Simulation summary

SiO2 in C2/m | SevenNet-0 (machine-learned potential) | V/N 8.5 Å³ per atom; vs measured: SiO2 (P3221): volume 12.55 Å³/atom (diffraction)
AuSi2P3 in Imm2 | PBEsol+D3(BJ) | V/N 18.4 Å³ per atom